DFT results

Q: What does Stillinger-Weber (force field) give for trigonal CdZn<sub>7</sub>S<sub>6</sub>Te<sub>2</sub> in P3m1, #156 (+0.5% biaxial strain in the (11-20) plane)?
A: The energy relative to the unstrained cell is 0.543 meV/atom and the mean in-plane stress, positive in tension is 0.758 GPa.

Task: estimate the PBE+rVV10L result for hexagonal LiRh in P-6m2, #187.
Answer: lowest optical phonon at the zone centre (negative if imaginary) 179.5 cm⁻¹

Task: estimate the HSE06@PBE result for β-SiC (+2.25% biaxial strain in the (110) plane).
Answer: theoretical smallest direct gap 5.391 eV
In experiments on unstrained SiC (3C, F-43m), the smallest direct gap is 6.0 eV (298 K).

Q: What does DFT (PBE) give for MgAgP in Pnma (+3% biaxial strain in the (001) plane, other dimensions held)?
A: The lowest optical phonon at the zone centre (negative if imaginary) is -32.44 cm⁻¹.

Task: estimate the DFT (r2SCAN) result for monoclinic PtPdNi<sub>2</sub>Ge<sub>4</sub> in Pm, #6 (+2% biaxial strain in the (001) plane, other dimensions held).
Answer: theoretical band gap 0.00 eV

Q: What does DFT (LDA) give for β-GeTe?
A: The theoretical band gap is 0.16 eV.
Experiment gives GeTe (R3m) an optical gap of 0.8 eV (crystalline, approximate absorption edge, probably Burstein-shifted above the true gap).

Q: What does MS2 give for BaSrOS in P4/mmm (remark: doubtful)?
A: The hole mass (harmonic mean over directions) is 1.202 m_e.

Task: estimate the DFT (LDA) result for rock-salt PbTe in Fm-3m.
Answer: volume 32.2 Å³ per atom
Experiment gives it a volume of 33.61 Å³/atom (298 K, diffraction).

Task: estimate the DFT (LDA) result for monoclinic SrLa<sub>2</sub>HfO<sub>6</sub> in P2<sub>1</sub>/c, #14.
Answer: lattice constant a 5.761 Å, lattice constant b 6.080 Å, lattice constant c 10.11 Å, density 7.253 g/cm³, mean distance to the nearest neighbour 2.151 Å and β of the conventional cell 124.2 °

Task: estimate the rVV10 result for trigonal Ge<sub>2</sub>VBiS<sub>5</sub> in P3m1, #156 (at 6 GPa).
Answer: volume 19.8 Å³ per atom

Q: What does DFT (PBEsol) give for tetragonal LaSiGeTaO<sub>8</sub> in I-4m2, #119 (-0.75% biaxial strain in the (100) plane) (remark: doubtful)?
A: The hole mass (harmonic mean over directions) is 0.940 m_e.

Q: What does rVV10 give for ottemannite Sn<sub>2</sub>S<sub>3</sub> (+3% biaxial strain in the (010) plane)?
A: The theoretical band gap is 0.63 eV.
When unstrained Sn2S3 (Pnma) is measured, the band gap is 1.1 eV (single crystal, XPS and inverse photoemission).

Task: estimate the r2SCAN+rVV10 result for Sn4SSeTe2 in Pm.
Answer: mean distance from the Sn site to its 6 nearest neighbours 3.117 Å

Task: estimate the PET-OMat-S (machine-learned potential) result for CuAu-ordered InAlAs<sub>2</sub> in P-4m2, #115.
Answer: volume 26.4 Å³ per atom

Q: What does DFT (r2SCAN) give for B1 AlAs?
A: The longitudinal speed of sound in a polycrystal is 5.631 km/s, the transverse speed of sound in a polycrystal is 3.033 km/s and the elastic Debye temperature is 383.4 K.
Measurements on AlAs (F-43m) find a longitudinal speed of sound of 5.7 km/s (approximate, derived from GaAs/AlAs superlattice line frequencies with elastic model, along growth axis, Raman folded acoustic phonons). Measurements on AlAs (sphalerite, F-43m) find a Debye temperature of 417 K.

Task: estimate the PET-OMAD-S (machine-learned potential) result for Cd2HgS2Se in P3m1 (+0.8% biaxial strain in the (0001) plane).
Answer: energy relative to the unstrained cell 0.881 meV/atom and mean in-plane stress, positive in tension 0.695 GPa

Task: estimate the DFT (r2SCAN) result for rhombohedral CdZn<sub>4</sub>S<sub>3</sub>Se<sub>2</sub> in R3m, #160.
Answer: hole mass (harmonic mean over directions) 0.416 m_e

Q: What does SevenNet-0 (machine-learned potential) give for Zr6CoGa2 in P-62m?
A: The formation energy is -0.41 eV per atom.

Q: What does MACE-MPA-0+D3(BJ) (machine-learned potential) give for AlB7As8 in Fmm2 (remark: without LO-TO splitting)?
A: The highest zone-center phonon is 739 cm⁻¹.

Task: estimate the WC result for NaCl-type CdSe (started as Pmmn) (remark: doubtful: it includes the strain energy of another functional's geometry).
Answer: energy relative to the wurtzite structure 82.56 meV/atom

Q: What does PBE+U give for trigonal Na<sub>2</sub>Tl<sub>2</sub>Fe<sub>2</sub>O<sub>7</sub> in P-3m1, #164?
A: The largest spin moment on one atom is 3.220 μB.

Q: What does DFT (PBE) give for rhombohedral LaBi<sub>2</sub>FeO<sub>6</sub> in R3, #146?
A: The volume is 15.5 Å³ per atom.

Q: What does PBE+D4 give for monoclinic MgCdZn<sub>2</sub>O<sub>4</sub> in Cm, #8 (-2% biaxial strain in the (001) plane)?
A: The theoretical smallest direct gap is 0.725 eV.

Task: estimate the TPSS result for hexagonal SrLiSn in P6<sub>3</sub>/mmc, #194 (+0.5% biaxial strain in the (0001) plane).
Answer: energy relative to the unstrained cell 0.345 meV/atom and mean in-plane stress, positive in tension 0.394 GPa